According to HSE12s, tetragonal Ni2 P2 Zr1 (space group I4/mmm, tetragonal) has a computed band gap of 0.00 eV.
At the DFT-LDA level, CdGaSbTe (space group R3m) shows a computed band gap of 0.00 eV.
At the GGA-PBEsol level, triclinic Br3 I1 Pt2 (space group P1, triclinic) shows a shear modulus (Hill average) of 6.68 GPa, a Young's modulus (Hill average) of 16.63 GPa, a highest zone-centre vibration of the computed cell of 242.2 cm⁻¹, an energy of mixing from PtI2 and PtBr2 in the P21/c structure of 4.885 meV/atom, a Poisson's ratio (Hill average) of 0.244 and a longitudinal speed of sound in a polycrystal of 1.647 km/s.
Experiment gives unstrained Ca3 Cu2 P4 Zn2 (P-3m1) a = 4.034, c = 14.604 Å (diffraction). According to r²SCAN, trigonal Ca3 Cu2 P4 Zn2 (space group P-3m1, trigonal) (-1.5% uniaxial strain parallel to [0001]) has a lattice constant a of 4.024 Å, a lattice constant c of 14.46 Å, a density of 4.112 g/cm³, a mean distance to the nearest neighbour of 2.531 Å, a shortest distance from Zn to its first shell of neighbours of 2.424 Å and a longest distance from Zn to its first shell of neighbours of 2.499 Å.
At the AM05 level, orthorhombic Al1 In1 Mn1 (space group Imma, orthorhombic) (remark: not the ground state) shows a density of states within about 0.4 eV of the Fermi level of 0.696 states/eV per atom, a spin polarisation near the Fermi level of -29.05 % and a largest spin moment on one atom of 2.205 μB.
According to HSE12s, PtZn3 (space group P63/mmc) has a bulk modulus of 129 GPa.
At the DFT-LDA level, tetragonal N1 Ni1 Si1 Sr1 (space group P4/nmm, tetragonal) shows a density of states within about 0.2 eV of the Fermi level of 0.366 states/eV per atom.
According to GGA-PBEsol, tetragonal Al1 Cd2 Cu1 S4 (space group I-4, tetragonal) (remark: without LO-TO splitting) has a highest zone-center phonon frequency of 432 cm-1.
At the LAK level, tetragonal Co1 Mn1 S2 (space group P-4m2, tetragonal) (remark: doubtful: it includes the strain energy of another functional's geometry) shows a formation energy of -0.23 eV/atom.
According to DFT-LDA, orthorhombic Au2 S3 Si1 (space group Cmc21, orthorhombic) (remark: doubtful: it relaxed to a cell whose proportions differ from the given one's by over 8%) has a volume of 21.2 Å³/atom.
At the PBEsol+U+D3(BJ)-ATM level, LuScCu2O2S2 (space group P4mm) (remark: without LO-TO splitting) shows a highest zone-center phonon frequency of 590 cm-1.
At the Stillinger-Weber (force field) level, monoclinic Cd1 S1 Se2 Zn2 (space group Cm, monoclinic) shows a volume of 23.4 Å³/atom.